Calculated properties

When Mg₃B₅C (Amm2) (biaxially strained by -2.4% in the (010) plane) is calculated with PBE, the theoretical energy band gap is 0.00 eV.

When PdBi (P6₃/mmc) is calculated with LDA, the N(E) within ~0.2 eV of EF is 0.472 states/eV per atom.

When Pd₂TeSeS₂ (P2₁) (at 2 GPa) is calculated with rVV10, the N(E) within ~0.4 eV of EF is 0.384 states/eV per atom.

When WNi₂ (I4/mmm) is calculated with PET-OMat-S (machine-learned potential), the E_form is -0.02 eV atom⁻¹.

When lithium metaniobate (Cmcm) is calculated with PET-OMAD-S (machine-learned potential), the mean atomic volume is 13.8 A^3/atom. In the lab, LiNbO3 (R3c) shows a volume of 10.55 Å³/atom (diffraction).

When brookite titanium(IV) oxide is calculated with GFN1-xTB (tight binding), the frequency of the lowest Γ-point optical mode (negative values denote imaginary frequencies) is 84.60 cm-1.

When Pd₄In (P6̄m2) is calculated with PBE, the mean atomic volume is 16.8 A^3/atom.

We ran LDA (VWN) on TiPtIr₂Si₄ (Pm) and found that its N(E) within ~0.2 eV of EF is 0.432 states/eV per atom.